DFT results

Within HSE12, the (11-20) surface of Hg2Zn3Se3Te2 (R3m) (4.2 Å film) is found to have a computed lowest direct band-gap energy E_dir of 2.859 eV.

Within DFT (PBEsol), a (010) slab of CaBiS₂Br (#12) (4.0 Å thick film) is found to have a computed lowest direct band-gap energy E_dir of 2.574 eV.

Y5ScN6 (C2/m) was studied in HISS, where its computed lowest direct band-gap energy E_dir equals 2.164 eV.

Within HSEsol, a sheet of MoSSe (Pmma) (2 layers) is found to have a computed lowest direct band-gap energy E_dir of 1.998 eV.

Within hybrid DFT (HSE06), the (010) surface of LaAuS2 (C2/m) (4.6 Å film) is found to have a computed lowest direct band-gap energy E_dir of 3.318 eV.

A (100) slab of CaMgGe (#62) (7.4 Å thick film) was studied in HSE03+SOC (remark: doubtful: the gap is so narrow that the bands may be crossed or inverted), where its computed lowest direct band-gap energy E_dir equals 0.114 eV.

The (10-10) surface of TeO3 (R-3c) (5.7 Å film) was studied in DFT (PBEsol), where its computed lowest direct band-gap energy E_dir equals 0.949 eV.

Within HSE06+D3, a 2D form of Li₂PdI₆ (#162) (1 layer thick) is found to have a computed lowest direct band-gap energy E_dir of 1.650 eV.

A (112̄0)-oriented slab of Ga₄AlN₂P₃ (thickness: approx. 7 Å, indexing: ordered cell) was studied in DFT (PBEsol), where its computed lowest direct band-gap energy E_dir equals 1.139 eV.

Within HSEsol, a (100)-oriented slab of RbIn₄I₅ (approx. thickness: 11 Å, orientation: {310} (parent cubic basis), substitution: Au for outermost In) is found to have a computed lowest direct band-gap energy E_dir of 2.136 eV.

Within hybrid DFT (HSE06), a (112̄0) slab of InGaF₆ (#148) (7.8 Å thick film) is found to have a computed lowest direct band-gap energy E_dir of 5.705 eV.

A (010) slab of ScIn₂N₃ (#71) (11.6 Å thick film) was studied in DFT (r2SCAN), where its computed lowest direct band-gap energy E_dir equals 1.027 eV.

A (001)-oriented slab of sodium metathioantimonite (thickness of about 11 Å, with substitution of the outermost Na by Ag) was studied in DFT (r2SCAN), where its computed lowest direct band-gap energy E_dir equals 0.566 eV.

A (112̄0) slab of SrPb₂Te₃ (#164) (6.9 Å thick film) was studied in r²SCAN+rVV10, where its computed lowest direct band-gap energy E_dir equals 0.744 eV.

MgInBi (#216) was studied in hybrid DFT (HSE06) (remark: doubtful: the gap is so narrow that the bands may be crossed or inverted), where its computed lowest direct band-gap energy E_dir equals 0.020 eV.

At₂Br (#5) was studied in rev-vdW-DF2, where its computed lowest direct band-gap energy E_dir equals 0.908 eV.

A (101̄1) slab of BaCa₂P₂ (#164) (7.2 Å thick film) was studied in hybrid DFT (HSE06), where its computed lowest direct band-gap energy E_dir equals 2.305 eV.

Experiment gives bulk HgI2 (P42/nmc) a band gap of 2.13 eV. A 2D form of orange mercury(II) iodide (#141) (2 ML) was studied in rVV10, where its computed lowest direct band-gap energy E_dir equals 1.268 eV.

In the lab, bulk GaS (hexagonal layered, P63/mmc) shows a smallest direct gap of 3.1 eV. Within HISS, a (001) slab of gallium monosulfide (#58) (10.9 Å thick film) is found to have a computed lowest direct band-gap energy E_dir of 2.594 eV.

Within DFT (PBEsol), the (010) surface of SnTiO3 (P21/m) (3.7 Å film) is found to have a computed lowest direct band-gap energy E_dir of 2.899 eV.

Within HSE12s, the (11-20) surface of LuTlPo2 (R-3m) (8.8 Å film) is found to have a computed lowest direct band-gap energy E_dir of 1.618 eV.

The (100) surface of Tl3In2I5 (C2/m) (14.0 Å film) was studied in hybrid DFT (HSE06) (remark: doubtful: the cells may differ in a second way, such as a distortion that only some of them made, so their differences needn't come from the stated change), where its computed lowest direct band-gap energy E_dir equals 2.794 eV.

Within hybrid DFT (HSE06), a 2D form of Sn₅Ge₃O₈ (#25) (2 ML) is found to have a computed lowest direct band-gap energy E_dir of 1.031 eV.

Within HISS, a (112̄0) slab of ZnInPS (#160) (16.0 Å thick film) is found to have a computed lowest direct band-gap energy E_dir of 2.510 eV.